{"formula": "LiBr", "case": "sheet, +1.6% biaxial strain in its plane", "xc": "GGA-PBEsol", "average distance from each atom to its closest neighbor [angstrom]": 2.548, "geometric thickness (center to center of the outermost atoms) [angstrom]": 3.035, "minimum distance from Li to its nearest neighbors [angstrom]": 2.548, "longest Li–X distance (X = first-shell neighbor) [angstrom]": 2.592}
{"formula": "gamma-silicon nitride", "xc": "PET-OMAD-S (machine-learned potential)", "relative energy vs. the I-43d polymorph [meV per atom]": -7.13}
{"formula": "cubic intermetallic Ti3Ag", "sg": "Pm-3m", "case": "+2% biaxial strain parallel to (001)", "xc": "EAM (force field)", "ΔE vs. the undeformed cell [meV per atom]": 2.539, "average in-plane stress (tensile positive) [GPa]": 1.067}
{"formula": "orthorhombic YCuOS", "sg": "Pmm2", "case": "+0.8% biaxial strain parallel to (001)", "xc": "GGA-PBEsol", "min. optical phonon freq. at Γ (imag. as negative) [cm-1]": 85.57}
{"formula": "monoclinic ZrGeSi2O8", "sg": "C2", "case": "ordered C2 structure with 100% unlike-atom pairs", "xc": "MACE-MPA-0+D3(BJ) (machine-learned potential)", "cell volume per atom [Å³/atom]": 15}
{"formula": "rhombohedral Co3GeSnS2", "sg": "R-3m", "xc": "PET-OMat-S (machine-learned potential)", "bulk elastic modulus [GPa]": 102}
{"formula": "trigonal WVS4 (tungsten vanadium sulfide)", "sg": "P-3m1", "xc": "PBE+D3(BJ)", "magnetic moment per atom [μ_B/atom]": 0.1}
{"formula": "tetragonal Gd2AuAs4 (gadolinium gold arsenide)", "sg": "P-4m2", "xc": "SevenNet-0 (machine-learned potential)", "cell volume per atom [Å³/atom]": 22}
{"formula": "rhombohedral ZnPtF6 (zinc platinum fluoride)", "sg": "R-3", "case": "uniaxial strain ε = +0.5% along [11-20]", "xc": "WC", "remark": "doubtful", "effective mass of electrons [m_0]": 3.39}
{"formula": "monoclinic LiCu3Ru2S6 (lithium copper ruthenium sulfide)", "sg": "C2/m", "xc": "GGA-PBE", "cell volume per atom [Å³/atom]": 19}
{"formula": "WMoAl10", "sg": "P312", "case": "+2% biaxial strain in the (10-10) plane", "xc": "EAM (force field)", "cell volume per atom [Å³/atom]": 17}
{"formula": "tetragonal ScGaN2 (scandium gallium nitride)", "sg": "P-4m2", "case": "uniaxial strain ε = +4.5% along [100]", "xc": "GLLB-SC", "hole effective mass (harmonic mean over directions) [m_0]": 1.418}
{"formula": "tetragonal strontium titanium oxide (SrTiO3)", "sg": "P4/mbm", "case": "-1.6% biaxial strain parallel to (110)", "xc": "GGA-PBEsol", "strain component in the direction normal to (110) [%]": 1.000}
{"formula": "rhombohedral SrCaNCl", "sg": "R3m", "case": "+1.2% biaxial strain parallel to (0001)", "xc": "LDA", "calculated bandgap [eV]": 2.1}
{"formula": "GaAl3O6", "sg": "Pm", "xc": "GGA-PBE", "remark": "doubtful", "hole effective mass (harmonic mean over directions) [m_0]": 2.372}
{"formula": "PbSi3CGe3", "sg": "R3m", "xc": "r²SCAN", "density [g/cm3]": 5.396, "average distance from each atom to its closest neighbor [angstrom]": 2.200, "a-axis length [angstrom]": 7.621, "cell parameter along the c axis [angstrom]": 9.569, "⟨d⟩ from the Pb site to its 4 NNs [angstrom]": 2.546}
{"formula": "trigonal intermetallic Au3Pd3In2Sn", "sg": "P3m1", "xc": "GGA-PBE", "DOS near EF (about ±0.2 eV) [states/eV per atom]": 0.312}
{"formula": "tungsten telluride (WTe2)", "case": "two-dimensional crystal", "xc": "GGA-PBEsol", "IP [eV]": 4.0}
{"formula": "AgCuCd", "sg": "Imma", "xc": "MACE-MPA-0 (machine-learned potential)", "cell volume per atom [Å³/atom]": 18}
{"formula": "Sr2PdO3", "sg": "Immm", "case": "+1.5% biaxial strain in the (100) plane, other dimensions held", "xc": "r²SCAN", "min. optical phonon freq. at Γ (imag. as negative) [cm-1]": -65.03}
{"formula": "cubic Ca6SnPbO2 (calcium tin lead oxide)", "sg": "Fm-3m", "xc": "SevenNet-0 (machine-learned potential)", "cell volume per atom [Å³/atom]": 23}
{"formula": "monoclinic Hg3Bi2S2Cl8", "sg": "C2/m", "xc": "PBE+D3(BJ)", "calculated bandgap [eV]": 2.9, "lab value": "band gap = 3.26 eV (optical measurement)"}
{"formula": "KH", "sg": "Fm-3m", "xc": "HSE06@PBE", "calculated smallest direct gap [eV]": 4.480}
{"formula": "tetragonal CaTiO2Te", "sg": "P4/mmm", "xc": "MACE-MPA-0 (machine-learned potential)", "enthalpy of formation [eV atom⁻¹]": -2.0}
{"formula": "hexagonal Na3Ca3NiAs4 (sodium calcium nickel arsenide)", "sg": "P63mc", "xc": "GGA-PBE", "maximum local spin moment [μB]": 0.000}
{"formula": "hexagonal intermetallic AuAg2Sn", "sg": "P-6m2", "xc": "GGA-PBEsol", "remark": "without LO-TO splitting", "highest phonon wavenumber at q = 0 (without LO–TO splitting) [cm-1]": 156}
{"formula": "monoclinic Mo2SSe2Te", "sg": "P21/m", "case": "-1.2% biaxial strain parallel to (001)", "xc": "PBE+D3(BJ)", "remark": "doubtful", "effective mass of electrons [m_0]": 0.57}
{"formula": "monoclinic TaNb3As2P2", "sg": "Cm", "case": "uniaxial strain ε = -2.4% along [010]", "xc": "HSE06", "calculated bandgap [eV]": 0.0}
{"formula": "TaNbO4", "sg": "Cmmm", "case": "at 8 GPa", "xc": "AM05", "cell volume per atom [Å³/atom]": 11}
{"formula": "MoCoAl10", "sg": "R-3", "case": "-1% uniaxial strain along [1-100]", "xc": "LDA", "cell volume per atom [Å³/atom]": 14}
{"formula": "tetragonal thallium tetrafluoroaluminate (TlAlF4)", "sg": "P4/mmm", "case": "uniaxial strain ε = -1.5% along [001]", "xc": "HSE06@PBE", "calculated smallest direct gap [eV]": 5.482}
{"formula": "cubic intermetallic EuOs4Pb12", "sg": "Im-3", "xc": "PBE+U", "a-axis length [angstrom]": 9.951}